compound; symmetry; system; functional; remark; result; experiment
(100) Br1 H1 S1 Tl2 surface; P2_1/m; d_slab = 18.0 Å; DFT (PBEsol); -; surface energy 0.16 J m-2; -
rock salt ZnO; Fm-3m; Fe-for-Zn substitution, 1/16 substitution; DFT (r2SCAN); doubtful: the run may have ended in a false, metastable or unconverged electronic or spin state; energy of substitution 1.14 eV; -
Mg6Ag5Sn; Immm; As substituting for Sn, 1 in 4; DFT (r2SCAN); -; DOS within ~0.4 eV of EF 0.262 states/eV per atom; -
(001) O6 Ti1 Zr2 surface; P4_2/mnm; d_slab = 14.1 Å; HISS; -; calculated E_gap 4.62 eV; -
AgCu7; P4/mmm; (110) surface, 5.5 Å film; DFT (r2SCAN); -; "mean nearest-neighbour distance 2.483 angstrom; distance between the top and bottom atomic planes of the slab 4.136 angstrom; minimum nearest-neighbour distance 2.437 angstrom"; -
ordered BaMg0.5Zn1.5Ga2; P-4m2; neutral vacancy on the Ga sublattice (site 1 of 3), 30 atoms per supercell; DFT (r2SCAN); -; "average outward movement of the atoms coordinating the defect site 0.069 angstrom; greatest distance moved by any host atom 0.277 angstrom"; -
(001) In1 Mo1 O4 surface; P2_1/c; d_slab = 3.6 Å; DFT (PBEsol); -; "mean nearest-neighbour distance 1.892 angstrom; distance between the top and bottom atomic planes of the slab 2.896 angstrom; minimum nearest-neighbour distance 1.783 angstrom"; -
Co2 Fe8 Si1; C2/m; -; DFT (r2SCAN); -; ΔEf -0.13 eV per atom; -
Ca4 Ir1 O6; R-3c; -; DFT (LDA); -; largest local spin magnetic moment μ_spin 0.544 μ_B; ordered moment 0.42 μB (for Ir, 4 K, neutron powder diffraction)
Be1 O1 Se1; P2_13; -; DFT (r2SCAN); -; mh* (harmonic average over directions) 0.794 m_0; -
ordered Cd0.25Zn0.75S0.5Te0.5; P3m1; -; hybrid DFT (HSE06); -; "calculated max. energy gap near EF 1.314 eV; calculated gap between the highest occupied and lowest unoccupied levels 1.314 eV"; -
S8 Sn2 Ta1 Zr1; P2/m; neutral Zr on the Sn site (site 1 of 2), 24 atoms per supercell; SG4; -; DOS within ~0.4 eV of EF 0.279 states/eV per atom; -
(110) Au3 Pt1 surface; Pmmm; d_slab = 4.6 Å; EAM (force field); -; surface energy 0.55 J m-2; -
SnPt4S7Se3; P3m1; Al substituting for Pt (site 3 of 4), 1 in 12; SCAN+rVV10; -; calculated gap between the highest occupied and lowest unoccupied levels 0.000 eV; -
Au2 K1 Te2 Tl1; P-3m1; neutral K self-interstitial, 24 atoms per supercell; DFT (r2SCAN); -; greatest distance moved by any host atom 0.917 angstrom; -
(100) Br5 Fr2 Nb1 Se1 surface; I4mm; d_slab = 11.3 Å; PET-MAD-S 1.6+D3(BJ) (machine-learned potential); -; surface energy 0.26 J m-2; -